According to r2SCAN-D4/SMD//B3LYP-D4 with no outer waters, the aqueous conversion of [Mn(OH)4(H2O)2]⁻ (octahedral, quintet) to [Mn(OH)4(H2O)]⁻ (square pyramidal, quintet) (reaction balanced with liquid water) (remark: not checked against measurements; a structure keeps a stray imaginary mode) has a standard Gibbs energy change (ΔG°, 25 °C) of -10.7 kJ mol⁻¹.
At the r2SCAN+rVV10//rev-vdW-DF2 level, the reaction BN(CH3)2* → N(CH3)2* + B* on Mo(110) (remark: not checked against measurements) shows a ΔE of reaction with adsorbates at infinite separation of 0.39 eV.
At the PBEsol on HSE06 geometries level, a vacancy of Ga in zinc-blende GaAs (F-43m) (charge 0, spin 3/2, about C3v symmetry, nucleus: As with 3 Ga at 2.45 to 2.46 Å, 3.85 Å from the atom with the most spin, mean of 3 alike) (remark: not a gapped ground state in this method; rough, as it's sensitive to the k-mesh) shows a C_Q(⁷⁵As) of 17.3 MHz.
According to transition-state theory on HSE06-D3(BJ)//r2SCAN+rVV10, the reaction C4H4N* + H* → pyrrole at a full inhibitor layer of pyrrole (bound by pyrrole + OH* → C4H4N* + H2O; 2.7 per nm²) on amorphous Al2O3 with 7.2 OH per nm² (1.11 nm² cell) (remark: r2SCAN+rVV10 missed its lab check on layers' densities and losses; one patch of a glass that a learned potential made; the slab has a lower form) has an Arrhenius E_a,fwd at 250 °C of 0.56 eV, a base-10 logarithm of the forward rate constant in s⁻¹ at 250 °C of 7.7, a log10 k_r (reverse reaction, k_r in s⁻¹) at 250 °C of 6.1, an Arrhenius activation energy for desorption of the gaseous product at 250 °C of 0.58 eV and a log10(k_des/s⁻¹) of the gaseous product at 250 °C of 10.2.
According to PBE0-D3(BJ), the gas-phase reaction SiMe3(OMe) + H2O → SiMe2(OH)(OMe) + CH4 has an enthalpy of reaction at 298 K of -106.3 kJ mol⁻¹ and an entropy of reaction at 298 K and 1 bar of -7 J/(mol K).
At the DFT-r2SCAN level, TaN (P-6m2) shows a bulk elastic modulus of 357 GPa. In the lab, TaN (P-62m) shows a bulk modulus of 288 GPa (powder, synchrotron X-ray diffraction in a diamond anvil cell).
At the DFT-r2SCAN level, monoclinic HfO2, space group P21/c, doped with cobalt (6.25% of cation sites) and containing 3.12% compensating oxygen vacancies (no applied stress, one SQS realization with cell contents Hf30Co2O62) shows a one third of the trace of the static dielectric tensor at fixed strain of 17.2, a smallest eigenvalue of the static ε_r tensor at zero strain change of 14.6, an intermediate principal static dielectric constant at constant strain of 18.1 and a largest principal static dielectric constant at fixed strain of 18.9.
At the DFT-r2SCAN level, a Zn atom (bonded to 3 O; to 4 O without the defect; 1.71 Å from the defect) at an O vacancy (charge 0; the missing O was bonded to 1 In and 2 Zn; nearest metals In at 1.7 Å, Zn at 1.7 Å, Zn at 2.6 Å, In at 3.5 Å and In at 3.6 Å) in amorphous In-Zn mixed oxide with a molar In-to-Zn ratio of 5:1 (remark: such values missed their lab check; a learned potential made the glass) shows a ⁶⁷Zn NQCC (C_Q) of 17.7 MHz and an asymmetry η_Q of the quadrupole coupling tensor of 0.49.
According to r2SCAN-D4//PBE0-D3(BJ), the gas-phase reaction V(NtBu)(OiPr)3 → V(NtBu)(OiPr)2 + OiPr (remark: not checked against measurements) has a ΔH_diss(298 K) of the bond of 370.5 kJ mol⁻¹.
At the r2SCAN+rVV10 level, the reaction Sn* + 4 F* + 3 Al(CH3)3(g) → Sn vacancy + SnF(CH3)3(g) + 3 AlF(CH3)2(g) at a top Sn atom (originally bonded to 6 F) on SnF4(001) slab (1.65 nm² supercell) (remark: this method missed its lab check on which materials etch) shows an overall energy of reaction per atom etched of 0.20 eV.
At the rev-vdW-DF2//r2SCAN+rVV10 level, the reaction RuO4 → RuO3* + O* at a full inhibitor layer of ethanol (bound by EtOH → C2H5O* + ½ H2; 5.7 per nm²), less one molecule per cell, on bare ruthenium(0001) (surface cell area 1.57 nm²) (remark: not checked against measurements; other bonds change too; the inhibitors move aside, over an unknown barrier) shows a ΔE, separated reactants → adsorbed products of -4.73 eV.
According to PBE0-D3(BJ), gaseous Co(dmamp)3 (dmamp: 1-dimethylamino-2-methyl-2-propoxo) (remark: a ground state's spin is unsure) has an E(triplet) − E(quintet) of 24.7 kJ mol⁻¹ and an energy of the broken-symmetry singlet relative to the quintet of 72.9 kJ/mol.
At the DD-r2SCAN level, a B_N center in BN (F-43m, cubic) (lowest-energy structure taken separately for each charge) (remark: not checked against measurements) shows a triply degenerate eigenvalue of the elastic dipole tensor (q = -2, E_F = E_v, > 0 for dilatation of the crystal) of 14.7 eV.
According to LAK on r2SCAN geometries, an O atom (bonded to 2 In and 2 Zn; 3.30 Å from the defect) at interstitial H (charge -1; as H on metal; nearest metals In at 1.8 Å, Zn at 2.3 Å, Zn at 2.7 Å, Zn at 2.9 Å and Zn at 3.0 Å) in amorphous In-Zn mixed oxide with a molar In-to-Zn ratio of 1:1 (remark: such values missed their lab check; a learned potential made the glass; usually not the lowest form at this charge; includes a lasting rearrangement of the glass) has a C_Q(¹⁷O) of -1.22 MHz.
At the LDA on r2SCAN+rVV10 geometries level, O-for-N substitution at the (10-10) 180° domain wall of wurtzite-structure AlN (zigzag inversion domain boundary (IDB*), charge state q = +1, one defect per 93 Å² of wall, planar wall motion) (remark: not checked against measurements; uncorrected for its images' field, which can attract the wall) shows an E_a for the wall step through the defect, easier direction of 2.775 eV, an energy barrier for the DW to step through the point defect, hard direction of motion of 2.978 eV, an overall barrier to wall passage through the defect, lower-barrier direction of 3.111 eV and an overall DW propagation barrier across the defect site (harder direction) of 3.134 eV.
At the rev-vdW-DF2 level, solid Nb(acac)(OMe)2Cl2 (molecular crystal, space group P21/c, 4 formula units per primitive cell) shows an average Nb–Cl bond length of 2.420 Å, an average Nb–O bond length of 1.969 Å, a min. intermol. Cl-H dist. of 2.74 Å, a min. intermol. O-H dist. of 2.47 Å, a min. intermol. C-H dist. of 2.94 Å and a min. intermol. Nb-C dist. of 4.30 Å.
According to harmonic transition-state theory on RPBE//rev-vdW-DF2, dissociation of adsorbed AlCl2I into AlCl2* and I* on Al-terminated θ-CuAl2(001) has a log10 of the rate constant of the forward reaction in s⁻¹ at 200 °C of 9.2, a log10 of the rate constant of the forward reaction in s⁻¹ at 300 °C of 9.8, a log10 of the rate constant of the forward reaction in s⁻¹ at 400 °C of 10.2, a log10 k_b (s⁻¹ per site, unit coverages) at 300 °C of 10.1 and a log10 of the probability of reaction per surface impingement from the gas at 300 °C of 0.0.
According to DD-r2SCAN, the F_C-V_Si complex in 4H-SiC (P63mc, hexagonal) (C at the h site, Si at the k site, total moment 0 μB for q = -1 and 1 μB for q = -2, metastable geometry for q = -2) (remark: a lower electronic state was found; from an extrapolated curve; such barriers missed their lab check, and real ones can be far lower) has a classical barrier for electron capture at charge state -1 (configuration-coordinate diagram) of 0.02 eV.
According to LAK ΔSCF on r2SCAN geometries, an O atom (neighbours Ga at 1.82 Å (which has 4 O), Zn at 1.97 Å (3 O), Zn at 1.98 Å (4 O); 2.76 Å from the defect) at interstitial H (charge -1; as H on metal; nearest metals Zn at 1.7 Å, Zn at 1.9 Å, Ga at 2.4 Å, Ga at 3.2 Å and Zn at 3.3 Å) in amorphous Ga-Zn mixed oxide with a molar Ga-to-Zn ratio of 1:1 (remark: not checked against measurements; a learned potential made the glass; usually not the lowest form at this charge; without the cell's charged background, about 0.2 eV higher per unit of positive charge) has an O 1s chemical shift in binding energy, referenced to the average of all O sites in the defect-free film of -0.60 eV.
According to r2SCAN + T-matrix and Boltzmann transport, a Fe_Ga center in β-Ga2O3 (C2/m, monoclinic) (Ga_oct site, q = 0, total spin moment 5 μ_B per defect, 1×10²⁰ defects cm⁻³) (remark: this method missed its lab check; leaves out scattering by the defect's spin or reorientation; the change in the bonds probably reaches beyond the atoms calculated) has an average defect scattering rate of 1.5 THz phonons from the force-constant difference alone of 0.049 ns⁻¹, an average defect scattering rate of 2 THz phonons from the force-constant difference alone of 0.17 ns⁻¹, an average defect scattering rate of 3 THz phonons from the force-constant difference alone of 1.0 ns⁻¹, an average defect scattering rate of 4 THz phonons from the force-constant difference alone of 7.6 ns⁻¹ and an average defect scattering rate of 6 THz phonons from the force-constant difference alone of 5.5 ns⁻¹.
At the HSE06+D3(BJ)//r2SCAN+rVV10 level, a single Mo adatom on Si(111), with one F on each top Si atom (remark: the same calculation in r2SCAN+rVV10 missed its lab check on metal adatoms; the adatom is metastable, as it's lower once it enters or rearranges the surface; D3's coefficients switch near this geometry; functionals disagree on its spin; an idealized termination) shows a ΔE_ads from the free atom (negative = exothermic) of -1.937 eV.
According to transition-state theory on r2SCAN on r2SCAN+rVV10 geometries, one Ne atom in hydrogenated amorphous silicon carbonitride (a-SiCN:H, 21 at.% H, Si46N32C26H28 cell) (remark: not checked against measurements; the glass is a bond-switching model; uncertain by an order of magnitude or more; a real film may be far more permeable; in some cells the top is approximate, as no saddle converged) has a common logarithm of the infinite-dilution permeability in mol m⁻¹ s⁻¹ Pa⁻¹ at T = 25 °C (median of 5 supercells) of -32.8, a common logarithm of the infinite-dilution permeability in mol m⁻¹ s⁻¹ Pa⁻¹ at T = 200 °C (median of 5 supercells) of -25.8 and a common logarithm of the infinite-dilution permeability in mol m⁻¹ s⁻¹ Pa⁻¹ at T = 400 °C (median of 5 supercells) of -22.3.
According to HSE06 on r2SCAN geometries, an O atom (bonded to 2 In and 1 Zn; to 2 In and 2 Zn without the defect; 3.30 Å from the defect) at an O vacancy (charge +2; the missing O was bonded to 1 In, 1 Ga and 2 Zn; nearest metals Zn at 1.9 Å, In at 2.4 Å, Zn at 2.8 Å, Ga at 2.8 Å and Ga at 3.6 Å) in a-In–Ga–Zn–O with cation ratio In:Ga:Zn = 2:1:1 (remark: such values missed their lab check; a learned potential made the glass; includes a lasting rearrangement of the glass) has a C_Q(¹⁷O) of 3.16 MHz.
According to transition-state theory on HSE06-D3(BJ)//r2SCAN+rVV10, the reaction O-Zr(NMe2)3* + H2O → O-Zr(NMe2)2(OH)* + HNMe2 (co-reactant's ligand exchange; following O-H* + Zr(NMe2)4 → O-Zr(NMe2)3* + HNMe2; the grafted Zr is bonded to two O of the surface) on hydroxylated ZrO2 (monoclinic) (-111), 4.5 bridging OH/nm^2 (1.33 nm² supercell) (remark: r2SCAN+rVV10 missed its lab check on barriers; a higher saddle may lie on the way; the barrier may be largely the molecule's release from another site) has a decadic logarithm of the rate per available site in 1/s, from the gas phase over the barrier, at 1 Torr and 300 °C of 0.6, a decadic logarithm of the rate per available site in 1/s, from the gas phase over the barrier, at 1 Torr and 400 °C of 0.8, a base-10 logarithm of the rate constant (s⁻¹) at 100 °C, with the adsorbed state as the initial state of -3.6, a base-10 logarithm of the rate constant (s⁻¹) at 200 °C, with the adsorbed state as the initial state of -0.2, a base-10 logarithm of the rate constant (s⁻¹) at 300 °C, with the adsorbed state as the initial state of 2.0 and a base-10 logarithm of the rate constant (s⁻¹) at 400 °C, with the adsorbed state as the initial state of 3.5.